Within HSE06 hybrid DFT, TlHgAsS$_{3}$ (Cmce, No. 64) is found to have a computed minimum vertical gap between the valence and conduction bands of 2.47 eV.
LiGaO2 (Pmc21) was studied in r2SCAN+rVV10, where its net magnetic moment μ equals 0.00 Bohr magnetons per atom.
Mg$_{2}$PtZn (Fm$\bar{3}$m, No. 225) was studied in r2SCAN meta-GGA, where its volume equals 16.1 Å³/atom.
Within r2SCAN meta-GGA, the (311) LiScSb surface (F$\bar{4}$3m, No. 216) is found to have a surface energy σ of 0.18 J m⁻².
NaMgAsO$_{4}$ (Pnma, No. 62) was studied in r2SCAN meta-GGA, where its net magnetic moment μ equals 0.00 Bohr magnetons per atom.
Os$_{4}$B$_{5}$ (P$\bar{6}$m2, No. 187) was studied in r2SCAN meta-GGA, where its volume equals 9.9 Å³/atom.
Y4Ni2ZnSn (I4/mcm) was studied in r2SCAN meta-GGA, where its net magnetic moment μ equals 0.00 Bohr magnetons per atom.
KCu$_{4}$AsS$_{4}$ (P2$_{1}$, No. 4) was studied in r2SCAN meta-GGA, where its volume equals 19.4 Å³/atom. Experiment gives it a volume of 19.65 Å³/atom (293 K, diffraction).
SrYAl6 (P4/nmm) was studied in r2SCAN meta-GGA, where its formation energy from the elements equals -0.32 eV per atom.
Y$_{2}$Hf$_{4}$Mo$_{9}$Re$_{3}$ (P$\bar{3}$m1, No. 164) was studied in DFT (PBE), where its volume equals 18.4 Å³/atom.
Ir2GeSi (Pmc21) was studied in r2SCAN meta-GGA, where its ρ$_{calc}$ equals 13.49 g/cm³, its energy relative to competing phases equals 44 meV/atom, its cohesive energy E$_{c}$ equals 6.19 eV per atom and its D(E$_{F}$) equals 0.51 per eV per atom.
Ni2TiAl (P63/mmc) was studied in r2SCAN meta-GGA, where its ρ$_{calc}$ equals 6.11 g/cm³, its cohesive energy E$_{c}$ equals 4.96 eV per atom and its D(E$_{F}$) equals 0.69 per eV per atom. When Ni2TiAl (DO3, Fm-3m) is measured, the density is 6.38 g/cm³.